AM05 predicts that TaMo (Pm-3m) has an electronic density of states near the Fermi level (within about 0.2 eV) of 0.587 states/eV per atom.
DFT (PBEsol) predicts that GaBSb2 (P-4m2) has an E_form of 0.27 eV/atom.
DFT (PBE) gives Ag2ZnLa3 (P-3m1) (remark: doubtful: it includes the strain energy of another functional's geometry) an E_form of -0.23 eV/atom.
Measurements on LiI (Fm-3m) find a Poisson's ratio of 0.264 (single crystal, 300 K), a longitudinal speed of sound of 2.844 km/s (NaCl structure, polycrystal, derived from elastic constants and density, VRH average), a transverse speed of sound of 1.609 km/s (NaCl structure, polycrystal, derived from elastic constants and density, VRH average) and a Debye temperature of 200 K (from the low-temperature heat capacity). DFT (PBEsol) predicts that cubic LiI has a polycrystalline Poisson's ratio ν (Hill average) of 0.229, a longitudinal wave speed c_L in a polycrystal of 3.142 km/s, a v_t (polycrystal) of 1.863 km/s and a Debye temperature Θ_D from the average sound velocity of 208.2 K.
MACE-MPA-0 (machine-learned potential) predicts that Ru2GeTi (P4/mmm) has a Hill-averaged shear modulus G_H of 108.4 GPa, a Young's modulus E in the Hill approximation of 283.9 GPa, an elastic stiffness constant C11 of 399.0 GPa, an elastic stiffness constant C12 of 173.4 GPa, an elastic stiffness constant C13 of 160.0 GPa and an elastic stiffness constant C33 of 449.9 GPa.
DFT (PBEsol) gives Cu2SiO3 (Cmc21) a volume per atom of 11.8 A^3/atom.
r2SCAN meta-GGA predicts that VTaC2 (P-6m2) has a compression modulus of 295 GPa.
DFT (PBEsol) predicts that HgK2O2 (I4/mmm) has a calculated E_g of 2.16 eV.